compound  space group  measured  method  result
LiYMo<sub>3</sub>O<sub>8</sub>  P3m1, no. 156  -  HSE06 hybrid DFT  computed minimum direct energy gap 1.56 eV
CaCr<sub>2</sub>F<sub>12</sub>  P-1, no. 2  -  HSE06 hybrid DFT  largest absolute integrated magnetization in any Cr atomic sphere 0.84 Bohr magnetons
TiRhPtSn  I-4m2, no. 119  -  r2SCAN meta-GGA  mean net atomic charge of Ti from Bader analysis 1.46 e; mean net atomic charge of Rh from Bader analysis -0.73 e; mean net atomic charge of Pt from Bader analysis -1.18 e; mean net atomic charge of Sn from Bader analysis 0.44 e
C18H10F8  P-1  -  r2SCAN+rVV10  heat of formation -0.50 eV per atom
FrLi2I3  P-4m2  -  r2SCAN+rVV10  volume per atom 37.6 Å^3/atom
Lu<sub>4</sub>Ru<sub>7</sub>Ge<sub>6</sub>  Im-3m, no. 229  -  r2SCAN meta-GGA  optical absorption per unit volume of a small spherical particle in water between 400 and 700 nm 12 μm²/μm³; optical absorption per unit volume of a small spherical particle in water between 700 and 1350 nm 4.6 μm²/μm³
FeCoAl<sub>2</sub>  P4/mmm, no. 123  -  r2SCAN meta-GGA  average Bader volume per Fe atom 18.1 Å3; average Bader volume per Co atom 17.7 Å3; average Bader volume per Al atom 5.6 Å3
Ni<sub>6</sub>In<sub>2</sub>C  P4/mmm, no. 123  -  r2SCAN meta-GGA  μ<sub>0M</sub> 0.11 T; spin polarization at E<sub>F</sub> -22 %
Sc<sub>2</sub>Zr<sub>8</sub>O<sub>19</sub>  P-4m2, no. 115  -  r2SCAN meta-GGA  average Bader volume per Sc atom 9.1 Å3; average Bader volume per Zr atom 9.8 Å3; average Bader volume per O atom 12.3 Å3
CuInTeO6  P42nm  -  r2SCAN shifted to the HSE06 gap  computed absorption onset relative to the band gap 0.30 eV; photon energy at which the direct absorption coefficient reaches 10 μm⁻¹ 2.39 eV; 589 nm absorption coefficient due to k-conserving transitions 0.00 per μm; η<sub>max</sub> of an ideal 0.5 μm thick solar cell (direct transitions only) 14.9 %
cobaltaustinite (CaCo(AsO<sub>4</sub>)(OH))  -  -  r2SCAN+U  stiffness coefficient c<sub>11</sub> 165 GPa; stiffness coefficient c<sub>12</sub> 60.0 GPa; stiffness coefficient c<sub>13</sub> 66.4 GPa; stiffness coefficient c<sub>22</sub> 148 GPa; stiffness coefficient c<sub>23</sub> 62.2 GPa; stiffness coefficient c<sub>33</sub> 208 GPa
Ga<sub>2</sub>SeS<sub>2</sub>  Cc, no. 9  -  r2SCAN meta-GGA  volume per atom 23.3 Å^3/atom
YCrO<sub>4</sub>  I4<sub>1</sub>/a, no. 88  -  r2SCAN with spin–orbit coupling  orbital moment per Cr atom (M ∥ c) -0.003 Bohr magnetons; chromium orbital moment m<sub>orb</sub> for S ∥ a -0.019 Bohr magnetons
Zr<sub>5</sub>Ge<sub>4</sub>  P6<sub>3</sub>/mcm, no. 193  -  r2SCAN meta-GGA  CIE L* 76; a* value 0.00; color parameter b* 6; CIELAB chroma 6
Y<sub>3</sub>TaRu<sub>4</sub>  P4/mmm, no. 123  -  r2SCAN meta-GGA  CIE L* 74; a* value 1; color parameter b* 2; CIELAB chroma 3
Mg<sub>2</sub>Pd<sub>4</sub>BiSb  R-3m, no. 166  -  r2SCAN meta-GGA  Pd 4d electron count per atom (filled states) 9.5; centroid of the occupied Pd 4d PDOS (E<sub>F</sub> = 0) -3.21 eV; Bi 6s electron count per atom (filled states) 1.8; centroid of the occupied Bi 6s PDOS (E<sub>F</sub> = 0) -11.33 eV; Bi 6p electron count per atom (filled states) 3.7; centroid of the occupied Bi 6p PDOS (E<sub>F</sub> = 0) -3.87 eV
TlPu<sub>2</sub>F<sub>8</sub>  C2/m, no. 12  -  r2SCAN+U  Pu 5f electron count per atom (filled states) 4.8; centroid of the occupied Pu 5f PDOS (E<sub>F</sub> = 0) -2.26 eV; F 2p electron count per atom (filled states) 5.5; centroid of the occupied F 2p PDOS (E<sub>F</sub> = 0) -5.21 eV
La<sub>2</sub>S<sub>3</sub>  Ia-3, no. 206  La2S3 (Pnma): volume 25.78 Å³/atom (diffraction)  r2SCAN+rVV10  volume per atom 30.1 Å^3/atom
Pt4CuZn3  I4/mmm  -  r2SCAN meta-GGA  modulus of rigidity 66.0 GPa; E 178 GPa; Poisson coefficient 0.35; ρ 15.5 g cm⁻³; bulk modulus under hydrostatic loading 199 GPa; universal anisotropy 1.4
Y3Zn2Al4  C2/m  -  r2SCAN meta-GGA  ρλ along the worst axis 18.5 ×10⁻¹⁶ Ω m²
C16H19NO4  P21  -  HSE06 hybrid DFT  computed minimum direct energy gap 3.89 eV; computed band gap including spin-orbit coupling 3.89 eV
RbLiPb<sub>2</sub>Cl<sub>6</sub>  R3, no. 146  -  r2SCAN shifted to the HSE06 gap with spin–orbit coupling  static refractive index n(0) 1.93; optical dielectric constant 3.74; optical constant n at 589 nm 2.02; Δn (long-wavelength limit) 0.011; 589 nm birefringence 0.010; V-number 13
Ba<sub>2</sub>Rh<sub>2</sub>Cu  Immm, no. 71  -  r2SCAN meta-GGA  magnetic moment 0.00 μB per atom
BaEr<sub>2</sub>CoO<sub>5</sub>  Immm, no. 71  -  r2SCAN+U  O 2p electron count per atom (filled states) 5.1; band center ε_2p − E<sub>VBM</sub> of occupied O states -2.89 eV
AgCoIrF<sub>6</sub>  P-31c, no. 163  -  r2SCAN+U  E above hull 53 meV/atom; ρ 6.08 g cm⁻³; ΔH<sub>f</sub> (incl. SOC) -1.733 eV per atom
CePtGe  Pmmn, no. 59  -  r2SCAN meta-GGA  magnetic moment 0.15 μB per atom
Pb2MgReO6  Fm-3m  -  HSE06 hybrid DFT  computed band gap 0.00 eV
Sc<sub>3</sub>Bi<sub>2</sub>Se  Fddd, no. 70  -  r2SCAN meta-GGA  ρλ along the worst axis 28.8 ×10⁻¹⁶ Ω m²
CoRuGaAl  F-43m  -  r2SCAN meta-GGA  reflectance at a wavelength of 450 nm 44 %; reflectance at a wavelength of 550 nm 50 %; reflectance at a wavelength of 633 nm 55 %; reflectance at a wavelength of 650 nm 55 %
Ba<sub>5</sub>AuBi<sub>2</sub>O  P4/mmm, no. 123  -  r2SCAN+rVV10  modulus of rigidity 17.2 GPa; E 44.3 GPa; Poisson coefficient 0.29; ρ 6.47 g cm⁻³; bulk modulus under hydrostatic loading 34.5 GPa; universal anisotropy 0.71
Sc2Nb3Ge4  Pnma  -  r2SCAN meta-GGA  Ge–Ge nearest-neighbor distance 2.56 angstrom; first-neighbor distance r(Nb–Ge) 2.60 angstrom; first-neighbor distance r(Sc–Ge) 2.76 angstrom
Al<sub>3</sub>CrS<sub>6</sub>  R3, no. 146  -  r2SCAN meta-GGA  magnetic moment 0.00 μB per atom